Calculated properties

Calculations on La2O2Te in I4/mmm with HSE06 yield a computed minimum direct band gap of 3.06 eV, a calculated density of 6.52 g/cc and an energy above the convex hull of competing phases of -206 meV/atom. Calculations on monoclinic Li4Ni3Sn3Sb2O16 in Cm with LDA+U yield a spin-spiral wavenumber q (generalised Bloch theorem) of 434 ° per nm. Calculations on defect chalcopyrite ZnGa2Te4 with HSE06's gap, shifted by Allen-Heine-Cardona theory (r2SCAN) and a learned potential's expansion (of a structure that only it relaxed) yield a band gap energy Eg at T = 300 K (phonons calculated with r2SCAN) of 1.73 eV. With PBEsol+DMFT at 600 K, we obtain for Ti4NbN4 in I4/m a magnetic-ion contribution to the states at the poorer edge of the DMFT gap (0 if there is no gap or a wide band sets it) of 0.00 %. Calculations on alpha-SrCN2 with r2SCAN yield a magnetization M of 0.00 Bohr magnetons per atom. Calculations on tetragonal ZrTaSb in I4/mmm with r2SCAN yield a ΔEf of -0.54 eV atom⁻¹. With r2SCAN, we obtain for the (311) facet of spinel MnCr2S4 an ionization potential of 5.48 eV. With r2SCAN, we obtain for ScCo2Sn in Fm-3m a highest magnetic moment on any atom of 1.31 μ_B, a magnetization of 0.00 T, an absolute spin polarisation at the Fermi level of 0.00 % and an E(lowest non-FM order) − E(FM) of -57 meV per magnetic atom. As measured, it has an ordered moment of 0.55 μB (for Co, magnetization at 5 K) and a saturation moment per atom of 0.255 μB (at 4.2 or 5 K). With r2SCAN, we obtain for InAsSe in Pbam a mean atomic volume of 28.4 A^3/atom. Calculations on orthorhombic V12FeGe3 in Pmmm with r2SCAN yield a highest magnetic moment on any atom of 1.67 μ_B, a magnetization of 0.04 T, an absolute spin polarisation at the Fermi level of 9 % and an E(lowest non-FM order) − E(FM) of 5 meV per magnetic atom. With the RPA on formation and cohesion (on r2SCAN's orbitals), we obtain for NiAs-type PtSn a RPA atomization energy per atom of 5.08 eV atom⁻¹. With r2SCAN, we obtain for the (10-13) facet of hexagonal Ta2Ni3Ga in P63/mmc a surface formation energy of 2.51 J m⁻². Calculations on orthorhombic Mn3Fe in Pmmm (double counting: fixed, kelvin: 600) with r2SCAN+DMFT at 600 K with a fixed double counting yield a magnetic-ion contribution to the states at the poorer edge of the DMFT gap (0 if there is no gap or a wide band sets it) of 0.00 %. Calculations on orthorhombic GaSI in Pca21 with derived from G0W0@r2SCAN yield a computed minimum direct G0W0 band gap without excitonic effects of 3.80 eV. Calculations on CaLaCrTiO6 in Pc with r2SCAN+U yield a shear modulus of 103 GPa and a Young's modulus E of 262 GPa. With r2SCAN, we obtain for the (10-11) surface of Fe3Rh in P-6m2 a surface formation energy of 2.03 J m⁻². With LDA, we obtain for tetragonal HfVSi in P4/nmm (compare: elements) a volume V calculated within the local density approximation (LDA) of 15.14 A^3/atom and an E_f (LDA) of -0.770 eV atom⁻¹. Calculations on LiGaSe2 in Pna21 with HSE06 yield a computed minimum direct band gap of 3.21 eV and a computed Eg (with SOC) of 3.09 eV. As measured, it has a band gap of 3.3 eV (powder, diffuse reflectance) and a band gap of 3.34 eV (single crystal, 298 K). With r2SCAN, we obtain for hexagonal Nb3Te4 in P63/m a mean atomic volume of 26.5 A^3/atom. When it is measured, the volume is 25.69 Å³/atom (diffraction). Calculations on monoclinic FeSbO2F2 in C2/c with r2SCAN+U yield a ΔEf of -2.08 eV atom⁻¹. Calculations on tetragonal AgCd2GaTe4 in I-42m with r2SCAN+rVV10 yield a bulk modulus B0 of 46 GPa. Calculations on Ge3Se2S in P3m1 (light: sun, lifetime: 1, gap: HSE06, bands: semilocal) with AMSET (on r2SCAN's bands) yield a μe in the photovoltaic cell of 187.9 cm2/V·s and a hole drift mobility in the PV cell of 93.0 cm2/V·s. Calculations on monoclinic PbTi2O6 in C2/m with r2SCAN yield a shear modulus of 65 GPa and a Young's modulus E of 173 GPa. With r2SCAN, we obtain for the (001) facet of tetragonal La3Ni2B2N3 in I4/mmm (non-spin-polarized) a surface formation energy of 0.94 J m⁻². With r2SCAN+U, we obtain for tetragonal Ca2MnF6 in P42/mnm a shear modulus of 26 GPa and a Young's modulus E of 69 GPa. With r2SCAN, we obtain for the (012) facet of orthorhombic MoNiSi in Pnma (non-spin-polarized) a surface formation energy of 2.48 J m⁻². With r2SCAN, we obtain for orthorhombic Sr5(BO3)3Br in C2221 a computed E_gap of 4.62 eV. With HSE06, we obtain for orthorhombic Rb2PtTe2 in Immm a computed minimum direct band gap of 2.30 eV and a computed Eg (with SOC) of 1.57 eV. Calculations on 2H-WTe2 in P63/mmc with AMSET (on r2SCAN's bands) yield a μe in the photovoltaic cell of 776.0 cm2/V·s and a hole drift mobility in the PV cell of 852.2 cm2/V·s. Calculations on orthorhombic Gd3GaO6 in Cmc21 with HSE06 yield a computed minimum direct band gap of 5.43 eV. With r2SCAN, we obtain for the (113) facet of orthorhombic FeCoB in Fmmm a surface formation energy of 2.64 J m⁻². With r2SCAN+U, we obtain for the (0001) facet of ilmenite-type MnSnO3 in R-3 a surface formation energy of 0.75 J m⁻².